DFT results

1. (0001)-oriented Rb3Er(PO4)2 surface (P-3m1), terminated by a half layer of Rb, with O beneath, from the bulk band edges: hybrid DFT (HSE06) (remark: 4f levels left out) ionization potential (IP) 5.95 eV
2. (011)-oriented strontium orthogermanate surface (P21/c), O-terminated, with O, O and Ge beneath, from the bulk band edges: hybrid DFT (HSE06) ionization potential (IP) 7.34 eV
3. (111)-oriented La3SbSe6 surface (Cmc21), La-terminated, with Se beneath, from the bulk band edges: hybrid DFT (HSE06) ionization potential (IP) 5.18 eV
4. (001)-oriented Hg2SnSiP4 surface (I-4), terminated by a half layer of P, with HgSn beneath, from the bulk band edges: hybrid DFT (HSE06) ionization potential (IP) 5.44 eV
5. (110)-oriented zircon-type scandium arsenate surface (I41/amd), terminated by 2 O, with ScAs beneath, from the bulk band edges: hybrid DFT (HSE06) ionization potential (IP) 9.44 eV
6. (100)-oriented Na5Al3F14 surface (P4/mnc), terminated by 2 Na, with a half layer of F and 2 F beneath, from the bulk band edges: DFT (r2SCAN) ionization potential (IP) 7.34 eV
7. ZnAl2SeS3 (P1), (1-10) surface, ending in half a plane of AlSeS over ZnAlS2, from the bulk band edges: DFT (r2SCAN) ionization potential (IP) 7.23 eV
8. nowackiite (Cu6Zn3As4S12), (10-11) facet, Zn-terminated, with As (out of AsS), S (out of ZnS) and AsS beneath, from the bulk band edges: DFT (r2SCAN) ionization potential (IP) 4.75 eV
9. (11-21)-oriented Ba3Si6O12N2 surface (P-3), N-terminated, with SiO beneath, from the bulk band edges: DFT (r2SCAN) ionization potential (IP) 6.86 eV
10. (010)-oriented Cu3PSe3S surface (Cm), CuSe-terminated, with CuSe beneath, from the bulk band edges: DFT (r2SCAN) ionization potential (IP) 5.55 eV
11. (010)-oriented Ru2SeS3 surface (P21), SeS-terminated, with 2 Ru beneath, from the bulk band edges: DFT (r2SCAN) ionization potential (IP) 5.35 eV
12. (10-10)-oriented silver(I) fluoride surface (P63/mmc), terminated by a half layer of F, with Ag beneath, from the bulk band edges: DFT (r2SCAN) ionization potential (IP) 6.27 eV
13. C4H7InO5 (Cmcm), (010) surface, ending in 2 H (out of C2H2) over 2 C (out of C2H2), 4 H, H, 2 C, 4 O, O, 2 H (out of C2H2), 2 In, 2 C (out of C2H2) and 4 H, from the bulk band edges: r2SCAN+rVV10 ionization potential (IP) 6.01 eV
14. (0001)-oriented ilmenite-type lithium niobate surface, Li-terminated, with 3 O beneath, from the bulk band edges: hybrid DFT (HSE06) ionization potential (IP) 7.73 eV
15. (110)-oriented Sr5TeSe4 surface (I4/m), SrSe-terminated, with SrSe and SrSe beneath, from the bulk band edges: hybrid DFT (HSE06) ionization potential (IP) 4.93 eV
16. (102)-oriented Cu2GaBS4 surface (I-4), S-terminated, with Cu2GaBS2 beneath, from the bulk band edges: DFT (r2SCAN) ionization potential (IP) 5.46 eV
17. (10-10)-oriented BaAlSiH surface (P3m1), AlH-terminated, with Si beneath, from the bulk band edges: hybrid DFT (HSE06) ionization potential (IP) 5.83 eV
18. (001)-oriented MgTi2O2(PO4)2 surface (P21/c), Ti-terminated, with 2 O beneath, from the bulk band edges: DFT (r2SCAN) ionization potential (IP) 7.17 eV
19. (001)-oriented RbH2I3O9 surface (P1), terminated by I (out of HI), with O (out of IO2) and O beneath, from the bulk band edges: hybrid DFT (HSE06) ionization potential (IP) 6.40 eV
20. (210)-oriented cubic strontium stannate surface (Pm-3m), terminated by a half layer of SrO, with SnO2 beneath, from the bulk band edges: hybrid DFT (HSE06) ionization potential (IP) 5.79 eV; vs measured: SrSnO3 (Pnma): ionisation energy 7.923 eV (film, 11 nm, in situ UPS)
21. C2H8Br3CuNO (P-1), (011) surface, ending in Cu over OH, from the bulk band edges: hybrid DFT (HSE06) ionization potential (IP) 7.23 eV
22. Sr2FeSbO6 (I4/m), (110) surface, ending in Sr2O2 over O, from the bulk band edges: hybrid DFT (HSE06) ionization potential (IP) 4.63 eV
23. (010)-oriented double perovskite Sr2ScSbO6 surface (P21/c), terminated by 2 O, with Sr2ScSbO2 beneath, from the bulk band edges: DFT (r2SCAN) ionization potential (IP) 6.81 eV
24. (001)-oriented Cu2(PO4)F surface (C2/c), terminated by a half layer of Cu, with OF, 2 O, Cu, O, P, P, O, Cu, 2 O, OF, 2 Cu and OF beneath, from the bulk band edges: hybrid DFT (HSE06) ionization potential (IP) 8.42 eV
25. (001)-oriented monoclinic calcium gallate surface, terminated by 2 O, with O, O, CaGa, CaGa, Ga, Ga, O, O, 2 O, 2 O, O, O, Ga, Ga, CaGa and Ga beneath, from the bulk band edges: hybrid DFT (HSE06) ionization potential (IP) 7.97 eV
26. (10-2)-oriented BaCaVO(PO4)2 surface (P21/c), Ba-terminated, with O beneath, from the bulk band edges: hybrid DFT (HSE06) ionization potential (IP) 5.60 eV
27. (101)-oriented DyAsTe surface (Pnma), DyTe-terminated, with Te beneath, from the bulk band edges: DFT (r2SCAN) (remark: 4f levels left out) ionization potential (IP) 4.21 eV
28. (211)-oriented Ag3Sn2Ge3P6 surface (I-43m), Ag-terminated, with Ge2P2 beneath, from the bulk band edges: DFT (r2SCAN) ionization potential (IP) 4.45 eV
29. (10-1)-oriented Ca4SiN4 surface (P21/c), Ca-terminated, with Ca and 2 N beneath, from the bulk band edges: DFT (r2SCAN) ionization potential (IP) 2.68 eV
30. (10-1)-oriented Ba2YAlO5 surface (P21/c), terminated by a half layer of Ba, with Ba, O, O, YO2, Al2O2, YO2, O, O, Ba and 2 Ba beneath, from the bulk band edges: hybrid DFT (HSE06) ionization potential (IP) 3.99 eV
31. (110)-oriented fresnoite-type Ba2VSi2O8 surface, SiO-terminated, with 2 O beneath, from the bulk band edges: hybrid DFT (HSE06) ionization potential (IP) 6.28 eV
32. (001)-oriented Ti3Sn5S12 surface (Pm), S-terminated, with Sn and S beneath, from the bulk band edges: hybrid DFT (HSE06) ionization potential (IP) 5.32 eV